Simulation summary

ordered GeS0.5Se0.5 (P21/c) | rVV10 | formation energy: -0.4 eV/atom
W2SSe3 (P21/m) | r²SCAN+D3(BJ) | formation energy: -0.7 eV/atom
magnesium copper oxide MgCu5O6 (Cm) | GGA-PBE | formation energy: -0.8 eV/atom
ZnS (zinc monosulfide) (P63/mmc) | PBE+D3(BJ) (remark: doubtful: it includes the strain energy of another functional's geometry) | formation energy: -0.6 eV/atom; vs experiment: ZnS (F-43m): formation enthalpy = -205.98 kJ/mol (298 K, more stable of two crystalline forms)
CdSnPCl (P3m1) | rev-vdW-DF2 | formation energy: -0.2 eV/atom
Ni2SSe (P-6m2) | GGA-PBE | formation energy: -0.2 eV/atom
scandium gallium aluminum nitride Sc3Ga2AlN6 (Cm) | GGA-PBEsol | formation energy: -1.3 eV/atom
HgCdSeTe (Amm2) | GGA-PBE | formation energy: -0.3 eV/atom
Mn2FeCuSb2 (R3m) | DFT-LDA (remark: doubtful: it includes the strain energy of another functional's geometry) | formation energy: 0.2 eV/atom
ordered Si0.5Ge0.5 (R3m) | GGA-PBEsol | formation energy: 0.0 eV/atom
Ga3PAsSb (Cm) | PET-OMat-S+D3(BJ) (machine-learned potential) | formation energy: -0.2 eV/atom
MoN (F-43m) | DFT-LDA | formation energy: -0.6 eV/atom; vs experiment: MoN (phase not stated): formation enthalpy = -17 kcal/mol
Co5Ni2SiGe3 (P-6m2) | PET-OMat-S (machine-learned potential) | formation energy: -0.2 eV/atom
TaNbCN (P4/mmm) | PET-OMat-S (machine-learned potential) | formation energy: -0.8 eV/atom
titanium hafnium silicide TiHf2Si6 (C222) | DFT-LDA | formation energy: -0.6 eV/atom
ZrGe3O8 (P2/m) | GGA-PBEsol | formation energy: -2.2 eV/atom
magnesium aluminum sulfide Mg3Al2S6 (R3) | LAK (remark: doubtful: it includes the strain energy of another functional's geometry) | formation energy: -1.5 eV/atom
tungsten rhenium telluride WReTe4 (P-6m2) | GGA-PBE (remark: doubtful: it includes the strain energy of another functional's geometry) | formation energy: 0.2 eV/atom
WTiO4 (P-6m2) | PBE+D3(BJ) | formation energy: -2.2 eV/atom
Rh-Cu-Al compound RhCuAl2 (P2/m) | revPBE (remark: doubtful: it includes the strain energy of another functional's geometry) | formation energy: -0.4 eV/atom
molybdenum nickel carbide Mo3Ni2C (P4132) | GGA-PBE | formation energy: -0.1 eV/atom
SrCaZrTiO6 (P-421m) | r²SCAN | formation energy: -3.5 eV/atom
Tl2O3 (dithallium trioxide) (R-3c) | GGA-PBEsol (remark: doubtful: it includes the strain energy of another functional's geometry) | formation energy: -0.7 eV/atom; vs experiment: Tl2O3 (Ia-3): formation enthalpy = -390 kJ/mol (298 K, Kubaschewski thermochemical tables)
Ir-Ni-Ag-Al compound Ir2NiAgAl8 (C222) | MACE-MPA-0 (machine-learned potential) | formation energy: -0.4 eV/atom